formula & space group & case & measured & theory & volume [Å³ per atom] \\
\hline
Al2Rh & #123 & - & - & PBE & 17 \\
ordered Mg0.5Zn0.5O & #156 & +2% (10-10) biaxial strain & - & rigid-ion Morse (force field) & 12 \\
SRO327 & #139 & - & volume 12.96 Å³/atom (diffraction) & PBE & 13 \\
Ge2Sc2Te5 & #164 & - & - & rVV10 & 30 \\
kesterite Cu2HgSnSe4 & - & -1% (001) biaxial strain & unstrained Cu2HgSnSe4 (I-42m): volume 24.25 Å³/atom (diffraction) & SevenNet-l3i5 (machine-learned potential) & 25 \\
BaSrTi2O6 & P4/mmm & +2.4% biaxial strain in the (100) plane & - & revPBE & 13 \\
Li4CaZnSn2 & #166 & - & - & MACE-MPA-0 (machine-learned potential) & 20 \\
RhPtCu6 & P-6m2 & - & - & PBEsol & 12 \\
CsO3Cl & #160 & +0.75% (11-20) biaxial strain & unstrained CsO3Cl (R3m): volume 19.67 Å³/atom (298 K, diffraction) & PBE & 22 \\
Ba3Ti2ZrO9 & #65 & -1.6% (001) biaxial strain & - & PBE & 13 \\
Cs2KAgF6 & #225 & - & volume 19.31 Å³/atom (diffraction) & PET-MAD-S 1.6 (machine-learned potential) & 20 \\
LaCo2B2 & #139 & +0.8% (001) biaxial strain & - & SevenNet-0 (machine-learned potential) & 13 \\
MoTi3Si4 & #47 & - & - & PBEsol & 14 \\
beta-beryllia & - & - & volume 6.97 Å³/atom (diffraction) & PET-OMat-S (machine-learned potential) & 7 \\
Ti4MoCN4 & #44 & uniaxial [010] strain of +2.25% & - & PBE & 10 \\
YIn2N3 & C2/c & -1.5% biaxial strain in the (001) plane & - & PET-MAD-S 1.6 (machine-learned potential) & 13 \\